| Compound | Symmetry | System | Theory | Remark | Result | expt. |
|---|---|---|---|---|---|---|
| potassium niobium oxide (KNbO3) | P4mm | (001) biaxial strain, ε = +1.5% | DFT (PBE) | - | average ε∞ 6.189; directionally averaged long-wavelength refractive index 2.488; birefringence Δn (ne − no) -0.075 | unstrained KNbO3 (Amm2): electronic permittivity 4.69, refractive index 2.33 (at 633 nm), size of the birefringence 0.1478 (single crystal) |
| Mo2Se3Te | P3m1 | (0001) biaxial strain, ε = -1.2% | PBE+D3(BJ) | doubtful | average ε∞ 15.69; directionally averaged long-wavelength refractive index 3.961 | - |
| cubic perovskite BZO | - | - | DFT (PBE) | - | average ε∞ 4.877 | electronic permittivity 4 |
| Ga4Se3S | Pm | - | PBE+D3(BJ) | doubtful | average ε∞ 7.641; directionally averaged long-wavelength refractive index 2.764 | Ga4Se3S (alloy, P-6m2): refractive index 2.78 (in the basal plane, 300 K, near-normal reflectance) |
| HfSiC2 | P3m1 | shear strain of +1.5% between the [1-100] and [0001] directions | DFT (PBE) | doubtful | average ε∞ 11.31; directionally averaged long-wavelength refractive index 3.363 | - |
| rock-salt cesium chloride | Fm-3m | - | DFT (PBE) | - | average ε∞ 2.364; directionally averaged long-wavelength refractive index 1.538; birefringence Δn (ne − no) 0.000 | refractive index 1.531 (rock-salt, at 656 nm, high-temperature phase); CsCl (Pm-3m): electronic permittivity 2.67 (low temperature) |
| CdZn3SSe3 | R3m | - | DFT-LDA | doubtful | average ε∞ 7.357; directionally averaged long-wavelength refractive index 2.712 | - |
| rock-salt MgSe | Fm-3m | - | DFT (PBEsol) | - | average ε∞ 6.710; directionally averaged long-wavelength refractive index 2.590; birefringence Δn (ne − no) 0.000 | electronic permittivity 5.95 (rock-salt), refractive index 2.48 (halite type, at 589 nm) |
| SnSSe | Cc | - | PBE+D3(BJ) | doubtful | average ε∞ 7.528; directionally averaged long-wavelength refractive index 2.744 | - |
| TlGeBrI2 | Cm | - | DFT (PBEsol) | doubtful | average ε∞ 6.426; directionally averaged long-wavelength refractive index 2.535 | - |
| Ga3InN4 | C2/m | - | DFT (PBE) | doubtful | average ε∞ 9.643; directionally averaged long-wavelength refractive index 3.105 | - |
| marcasite-type osmium diphosphide | - | uniaxial strain ∥ [100]: +2% | DFT (PBEsol) | doubtful | average ε∞ 18.11; directionally averaged long-wavelength refractive index 4.256 | - |
| zinc-blende scandium mononitride | - | at p = 4.5 GPa | DFT (PBE) | - | average ε∞ 6.638 | ScN (Fm-3m): electronic permittivity 8.3 (film, spectroscopic ellipsometry) |
| niobium mononitride (NbN) | I41md | - | DFT (PBE) | doubtful | average ε∞ 24.41; directionally averaged long-wavelength refractive index 4.940 | - |
| zinc-blende SiGe | F-43m | - | DFT (PBE) | doubtful | average ε∞ 15.73 | - |
| anti-Ruddlesden-Popper Ca4Sb2O | I4/mmm | - | DFT (PBE) | doubtful | average ε∞ 9.553; directionally averaged long-wavelength refractive index 3.091 | - |
| Ga2ScN3 | P63mc | cell parameters taken from Ga2AlN3 | r2SCAN meta-GGA | - | average ε∞ 5.691; directionally averaged long-wavelength refractive index 2.386; birefringence Δn (ne − no) -0.006 | - |
| RbBr | Pm-3m | - | PBEsol+D3(BJ) | - | average ε∞ 3.119; directionally averaged long-wavelength refractive index 1.766; birefringence Δn (ne − no) 0.000 | RbBr (Fm-3m): refractive index 1.553 (powder, at 589 nm, grain immersion in white light); RbBr (phase not stated): electronic permittivity 2.34 (4 K) |
| CdZnS2 | P3m1 | (0001) biaxial strain, ε = -3% | DFT (PBE) | doubtful | average ε∞ 6.166; directionally averaged long-wavelength refractive index 2.483 | - |
| CsCl-type potassium bromide | - | - | DFT (PBEsol) | - | average ε∞ 2.978; directionally averaged long-wavelength refractive index 1.726; birefringence Δn (ne − no) 0.000 | KBr (Fm-3m): refractive index 1.56 (at 587.6 nm, 295 K); KBr (NaCl type, Fm-3m): electronic permittivity 2.33 |
| HInO2 | Pnnm | cell parameters taken from HGaO2 | DFT (PBEsol) | - | average ε∞ 3.887; directionally averaged long-wavelength refractive index 1.972 | - |
| Sc2GeSiO7 | Cm | - | r2SCAN+D3(BJ)-ATM | - | average ε∞ 3.448; directionally averaged long-wavelength refractive index 1.857 | - |
| K5CuSb2 | R-3m | -1.2% biaxial strain in the (0001) plane | DFT (PBEsol) | doubtful | average ε∞ 6.682; directionally averaged long-wavelength refractive index 2.585 | - |
| CsPbBr2I | P4/mmm | uniaxial strain ∥ [110]: +0.8% | DFT (PBEsol) | doubtful: the k-mesh, or the interpolation on it, may be too coarse | average ε∞ 4.544; directionally averaged long-wavelength refractive index 2.132 | - |